Computed values

Compound	Symmetry	System	Theory	Remark	Result	experimental value
SrTlO6I	P312	-	SevenNet-0+D3(BJ) (machine-learned potential)	without LO-TO splitting	highest optical phonon frequency at Γ 640 1/cm	-
NbTe2Br2	P-1	biaxially strained by +3% in the (001) plane	optB88-vdW	-	theoretical E_g 0.41 eV	-
copper(I) chromite	Cmcm	-	DFT-PBEsol	-	formation energy per atom -1.44 eV/atom	CuCrO2 (delafossite 3R, R-3m): formation enthalpy -670.8 kJ/mol (powder, 298 K, third-law analysis of literature emf data with measured heat capacity)
cubic cadmium peroxide	Pa-3	-	optPBE-vdW	-	mean atomic volume 13.2 Å³ per atom	-
AuO2F6	P-1	-	HSE06+D3(BJ)	-	minimum optical phonon frequency ω_min at the Γ point (imaginary modes negative) 38.98 1/cm	-
ordered GaP0.5As0.5	Pmn2_1	-	PET-OMAD-S (machine-learned potential)	-	mean atomic volume 21.3 Å³ per atom	-
ScGaAl2N4	Pm	-	DFT-PBEsol	-	bulk elastic modulus 178 GPa	-
BaSrTe2	P4/mmm	-	M06	-	theoretical E_g 3.00 eV	-
Na2CaMgAs2	P-4m2	-	hybrid DFT (HSE06)	doubtful	hole conductivity effective mass (directional harmonic mean) 2.156 mₑ	-
Ti4MoWAl6	C2/m	-0.8% [010] uniaxial strain	DFT-PBEsol	without LO-TO splitting	highest optical phonon frequency at Γ 364 1/cm	-
NbRhAg2	P4/mmm	-	DFT (LDA)	-	formation energy per atom 0.15 eV/atom	-
silver aluminum disulfide	P3m1	-	DFT-PBEsol	-	theoretical E_g 1.78 eV	AgAlS2 (I-42d): band gap 3.13 eV (single crystal, room-temperature gap)
In2AlGaS4	C2	-	WC	doubtful: it includes the strain energy of another functional's geometry	formation energy per atom -0.67 eV/atom	-
Nb3FeRh2	P4/mmm	-	PET-OMat-S (machine-learned potential)	without LO-TO splitting	highest optical phonon frequency at Γ 214 1/cm	-
black elemental phosphorus	-	shear strain of +4.5% between the [100] and [001] directions	optPBE-vdW	-	minimum optical phonon frequency ω_min at the Γ point (imaginary modes negative) 131.9 1/cm	-
Mg4SiGeO8	I-4	-	MVS	-	electron band mass 0.40 mₑ	-
Ca2Ag2SeTeF2	P4mm	-	hybrid DFT (HSE06)	-	theoretical minimum direct band gap 1.804 eV	-
GaAlAsSb	P3m1	-	TASK	-	electron band mass 0.28 mₑ	-
Sr2SnO4	P21/m	-	DFT (r2SCAN)	-	ρ_calc 4.758 g/cm³; mean nearest-neighbor separation 2.093 Å; lattice parameter a 6.136 Å; b lattice parameter 6.213 Å; cell parameter along the c axis 6.932 Å; β angle of the conventional unit cell 109.0 °	-
Ba2CoAgC	P4/mmm	pressurized to 3 GPa	hybrid DFT (HSE06)	-	mean atomic volume 23.7 Å³ per atom	-
Cd3S2Se	P31m	-	r²SCAN0	-	theoretical E_g 2.86 eV	-
MgSiO3 post-perovskite	Cmcm	-	G0W0+BSE	-	n at 589 nm including e–h interaction 1.767	MgSiO3 (enstatite (orthorhombic)): refractive index 1.65 (at 589 nm, single value)
Nb2Mo3Si	Cmmm	-	DFT (r2SCAN)	-	ρ_calc 8.783 g/cm³; mean nearest-neighbor separation 2.705 Å; lattice parameter a 4.354 Å; b lattice parameter 13.23 Å; cell parameter along the c axis 3.293 Å; mean interatomic distance between niobium and its 14 nearest neighbouring atoms 2.935 Å	-
ZrPd3Au2	Cmmm	-	hybrid DFT (HSE06)	-	minimum optical phonon frequency ω_min at the Γ point (imaginary modes negative) 83.18 1/cm	-
PtRhB2	F222	-	PET-OMat-S (machine-learned potential)	-	mean atomic volume 13.5 Å³ per atom	-
CaIn2Bi	C2/m	-	DFT-PBEsol	-	density of electronic states g(E) within roughly 0.4 eV on either side of the Fermi level 0.446 states/eV per atom	-
ordered Sn0.75Ge0.25C	Amm2	-	DFT-PBEsol	doubtful	static dielectric constant κ 12.7	-
LaCu2Ga3	P6/mmm	biaxially strained by +1.6% in the (10-10) plane	hybrid DFT (HSE06)	-	mean atomic volume 18.0 Å³ per atom	-
SrTaN2	R-3m	-	r²SCAN+D3(BJ)	-	density of electronic states g(E) within roughly 0.2 eV on either side of the Fermi level 0.334 states/eV per atom; avg. Fermi velocity v_F 5.831 10⁵ m/s	-
rock-salt hafnium mononitride	Fm-3m	biaxially strained by -1% in the (111) plane	r²SCAN+D3(BJ)-ATM+SOC	-	mean atomic volume 11.4 Å³ per atom	unstrained HfN (Fm-3m): volume 11.53 Å³/atom (diffraction)
ordered SbSe0.5S1.5	Cm	-	r²SCAN+D3(BJ)	-	mean atomic volume 25.7 Å³ per atom	-
titanium(II) selenide	P-6m2	-	rVV10	without LO-TO splitting	highest optical phonon frequency at Γ 268 1/cm	-